Computed values

With mBJ, we obtain for MgTe in F-43m (-3.6% uniaxial strain along [001], other dimensions held) a calculated min. direct gap of 3.570 eV. As measured, unstrained MgTe (F-43m) has a band gap of 3.5 eV (quoted in the Experimental column of Table 1).
Calculations on Ca4PCl5 in C2/m (+1% uniaxial strain along [100]) with DD-PBE0 yield a calculated min. direct gap of 3.924 eV.
Calculations on Na2KPS4 in I-42m (in the unit cell of Na2TlPS4) with DFT-LDA yield a calculated min. direct gap of 2.304 eV.
Calculations on Au2N2C2SO in Pm (+1% equibiaxial strain in (001)) with TPSSh yield a calculated min. direct gap of 3.058 eV.
Calculations on ordered Sc0.625In0.375N in Pmmm with r²SCAN0 yield a calculated min. direct gap of 2.832 eV.
Calculations on BiSb3O8 in C2 with r²SCAN+D4 yield a calculated min. direct gap of 3.231 eV.
With HISS, we obtain for BaSiF6 in Fm-3m (+4.5% equibiaxial strain in (001)) a calculated min. direct gap of 9.666 eV.
Calculations on BiSbSeTe2 in P2/m (+0.75% uniaxial deformation along [010]) with HSE12 yield a calculated min. direct gap of 0.615 eV.
With RS-DDH, we obtain for Ba2CuO2F in R-3m (-1% equibiaxial strain in (0001)) a calculated min. direct gap of 4.946 eV.
With r²SCANh, we obtain for GaAl5N5Sb in R3 a calculated min. direct gap of 1.933 eV.
With r²SCAN0, we obtain for Al3P2Sb in P3m1 (-2.4% uniaxial strain along [11-20], other dimensions held) a calculated min. direct gap of 2.344 eV.
With r²SCAN+D3(BJ), we obtain for InSbSeTe2 in C2/m (+3% uniaxial strain along [010], other dimensions held) a calculated min. direct gap of 0.294 eV.
With HSE06 hybrid DFT, we obtain for cesium lithium cadmium oxide (CsLiCdO2) in C2/m a calculated min. direct gap of 3.117 eV.
Calculations on scheelite-type YVO4 in I41/a with PBE0-1/3+SOC yield a calculated min. direct gap of 6.215 eV. Measurements on YVO4 (I41/amd) find a band gap of 3.5 eV.
With GFN1-xTB (tight binding), we obtain for SiC in Imm2 (+2.25% biaxial strain in the (010) plane, other dimensions held) a calculated min. direct gap of 1.823 eV. As measured, unstrained SiC (3C, F-43m) has a smallest direct gap of 6.0 eV (298 K).
With N12-SX, we obtain for MgAg2SiSe4 in I-42m (-3% uniaxial deformation along [001]) a calculated min. direct gap of 1.897 eV, a strain energy of 2.460 meV/atom and an axial stress under uniaxial loading (tensile positive) of -0.992 GPa.
Calculations on delafossite LaCuO2 in R-3m (+2% uniaxial strain along [11-20]) with SCAN0 yield a calculated min. direct gap of 4.806 eV, a strain energy of 2.598 meV/atom and an axial stress under uniaxial loading (tensile positive) of 2.657 GPa.
With HSEsol+SOC, we obtain for lithium copper titanium telluride (LiCu3TiTe4) in P-43m a calculated min. direct gap of 2.088 eV, a G_VRH of 15.73 GPa, an isotropic Young's modulus in the Voigt–Reuss–Hill (VRH) scheme of 41.88 GPa, an elastic stiffness coefficient c11 of 64.14 GPa, an elastic stiffness coefficient c12 of 29.97 GPa and an elastic stiffness coefficient c44 of 14.88 GPa.
With HSE12, we obtain for gallium aluminum arsenide (GaAl2As3) in I-4m2 (+1.2% equibiaxial strain in (110)) a calculated min. direct gap of 2.343 eV.
Calculations on calcium technetium oxide (CaTc2O8) in P-3m1 with DD-RSH-CAM yield a calculated min. direct gap of 6.727 eV.
With sX-LDA, we obtain for ordered Ga0.25Al0.75N in P-4m2 a calculated min. direct gap of 4.306 eV. As measured, Ga0.25Al0.75N (alloy, wurtzite, P63mc) has a band gap of 5.25 eV (film, 300 K, deep-UV photoluminescence).
With PBE0, we obtain for beryllium cadmium zinc telluride (BeCd2ZnTe4) in R3m a calculated min. direct gap of 2.538 eV.
With DD-r²SCANH, we obtain for ordered RbNa0.5Li0.5Te in P-4m2 a calculated min. direct gap of 3.935 eV.
With GGA-PBEsol, we obtain for Cu2HgSiSeTe3 in Cm (-2.4% uniaxial strain along [100]) (remark: doubtful: the gap is so narrow that the bands may be crossed or inverted) a calculated min. direct gap of 0.077 eV.
With r2SCAN meta-GGA, we obtain for ordered In0.5Al0.5P in P-4m2 (+2% equibiaxial strain in (001)) a calculated min. direct gap of 2.070 eV. In experiments on In0.5Al0.5P (alloy, F-43m), the smallest direct gap is 2.61 eV (film, 6e+17 carriers per cm³, p-type cladding layer in laser structure, photoreflectance).
Calculations on berndtite (SnS2) in P-3m1 ((0001) in-plane biaxial strain of -4.5%, no out-of-plane cell relaxation) with DD-r²SCANH yield a calculated min. direct gap of 3.019 eV. Experiment gives unstrained SnS2 (CdI2 type, P-3m1) a smallest direct gap of 2.88 eV (single crystal, forbidden direct transitions, optical absorption).
Calculations on α-MoTe2 (+1% uniaxial deformation along [11-20]) with HSE06 hybrid DFT yield a calculated min. direct gap of 1.378 eV. In the lab, unstrained MoTe2 (P63/mmc) shows a smallest direct gap of 1.06 eV (spectroscopic ellipsometry).
With HISS, we obtain for Ge2Si3 in R3m a calculated min. direct gap of 2.072 eV.
Calculations on RbCdYF6 in P312 (on the lattice of RbCdBiF6) with r²SCAN+D3(BJ)-ATM yield a calculated min. direct gap of 5.796 eV.
With mBJ, we obtain for GeSi5 in Imm2 (under 6 GPa pressure) a calculated min. direct gap of 1.605 eV.
With vdW-DF3-opt1, we obtain for ordered Cu2ZrSe1.5S1.5 in Cm (-3% equibiaxial strain in (001)) a calculated min. direct gap of 0.359 eV.
Calculations on BaIn2SnO6 in R3 with HSE06 hybrid DFT yield a calculated min. direct gap of 2.798 eV.